Computed values

Task: estimate the PBE result for AgCuBr2 (P3m1, #156).
Answer: hole mass (harmonic mean over directions) 0.531 m_e, shear modulus (Hill average) 6.78 GPa, Young's modulus (Hill average) 19.03 GPa, elastic constant C11 39.42 GPa and elastic constant C12 26.42 GPa

Task: estimate the HSE06@PBE result for a (100) slab of zirconium dioxide (ZrO2) (P42/nmc, #137) (16.3 Å slab).
Answer: ionization energy 6.86 eV

Task: estimate the PBE result for a Fe2CoNi(110) slab (P4/mmm, #123) (5.4 Å slab).
Answer: work function 4.63 eV

Task: estimate the PBEsol result for the (110) surface of TiSnSe4 (Imma) (5.2 Å film).
Answer: calculated band gap 0.44 eV

Q: What does r2SCAN give for P substituting for Si (site 4 of 5) in Si5Ge3Sn2 (Cm) (1 in 15) (remark: doubtful)?
A: The net spin moment of the cell is 0.379 μB and the largest spin moment on one atom is 0.026 μB.

Q: What does SCAN give for an Al2AsSb(11-20) slab (R3m, #160) (8.5 Å slab)?
A: The calculated band gap is 1.13 eV.

Task: estimate the PBEsol result for a neutral Cd vacancy in CaCd2Sb2 (P-3m1) (30-atom cell).
Answer: mean outward shift of the defect site's first shell of neighbours -0.118 Å and largest shift of a host atom 0.195 Å

Task: estimate the r2SCAN result for the (110) surface of CaSO4 (F-43m) (9.0 Å film).
Answer: ionization energy 6.97 eV

Q: What does rVV10 give for Sn on the Ga site (site 1 of 2) in GeGa2Sb2Te7 (P3m1, #156) (substituted fraction x = 1/8)?
A: The lattice constant a is 4.280 Å, the lattice constant c is 23.48 Å, the mean distance from the doped site to its 6 nearest neighbours is 3.087 Å and the change in volume per atom is 0.885 %.

Q: What does MACE-MPA-0 (machine-learned potential) give for a neutral C vacancy in Hf2CN (R-3m, #166) (28-atom supercell, elemental reference states)?
A: The formation energy is 2.15 eV.

Task: estimate the MACE-MPA-0 (machine-learned potential) result for Ga3AlAs3Sb (Cm, #8).
Answer: bulk modulus 59 GPa

Task: estimate the MACE-MPA-0 (machine-learned potential) result for Ga2PSb (Pmn21, #31).
Answer: volume 25.1 Å³ per atom

Task: estimate the PBEsol result for Hf2Zr4CN5 (C2/m, #12).
Answer: volume 11.8 Å³ per atom

Q: What does LDA give for Ge substituting for Bi (site 2 of 3) in Bi7Sb (R3m) (3.57% Ge)?
A: The calculated gap between filled and empty levels is 0.000 eV.

Task: estimate the rVV10 result for SnGeO4 (Cmmm).
Answer: bulk modulus 188 GPa

Task: estimate the PBE result for a bcc iron(001) slab (Im-3m, #229) (18.4 Å slab).
Answer: calculated band gap 0.00 eV
In the lab, bulk Fe (Im-3m) shows a band gap of 0 eV (a metal, no gap).